First-principles data

[DFT-PBE] Ni2SiP2 in #137: mean atomic volume = 14.8 Å³ per atom
[DFT-r2SCAN] Zr3Cd in #221: mean atomic volume = 22.1 Å³ per atom
[DFT-r2SCAN] Ce2Ru9Zn8 in #166: mean atomic volume = 16.2 Å³ per atom
[DFT-r2SCAN] MnS in Pbcm: mean atomic volume = 23.6 Å³ per atom [experimental value: MnS (F-43m): volume 21.95 Å³/atom (diffraction)]
[DFT-PBE] MoNiAs in #62: mean atomic volume = 13.7 Å³ per atom
[DFT-PBE] cubic Laves phase PuMn2: mean atomic volume = 15.5 Å³ per atom [experimental value: volume 16.14 Å³/atom (diffraction)]
[DFT-HSE06] LiCuB2Se4 in #82: mean atomic volume = 17.2 Å³ per atom
[r²SCAN+U] MnMo2O7 in C2/m: mean atomic volume = 15.5 Å³ per atom
[DFT-r2SCAN] SrLaCd in #127: mean atomic volume = 37.9 Å³ per atom
[DFT-PBE] LuCu3S3 in #12: mean atomic volume = 18.5 Å³ per atom
[DFT-PBE] ZrCo5 in #191: mean atomic volume = 13.0 Å³ per atom
[DFT-r2SCAN] Li3Hg in #91: mean atomic volume = 17.7 Å³ per atom [experimental value: Li3Hg (Fm-3m): volume 17.65 Å³/atom (diffraction)]